compound; space group; system; functional; remark; total magnetic moment per atom [μ_B/atom]; experiment
Co5Ag2Cu; P3m1; -2.25% biaxial strain in the (0001) plane, other dimensions held; PBEsol; -; 0.98; -
Co2CuAl; P4/mmm, tetragonal; -; WC; -; 0.32; -
CaMg4Co; Cmmm, orthorhombic; -; PBE; -; 0.08; -
FeAs2O6; Pmna, orthorhombic; -; PBE+U; -; 0.44; -
Heusler MnNi2Ge; Fm-3m; at 7.5 GPa; LDA; -; 0.90; -
BiFeO3; R3c, rhombohedral; +1% (0001) biaxial strain; PBEsol; not the ground state; 0.65; BiFeO3 (perovskite): saturation moment per atom 0.01 μB (in a saturating field, 5 K, weak ferromagnetism of canted antiferromagnet, epitaxial film, SQUID magnetometry)
Fe2CoPt; Cmcm, orthorhombic; -; WC; -; 1.84; -
calcite-type VBO3; R-3c, rhombohedral; +1% (0001) biaxial strain; revPBE; -; 0.40; unstrained VBO3 (R-3c): net moment 0.362 μB/atom (from static magnetisation)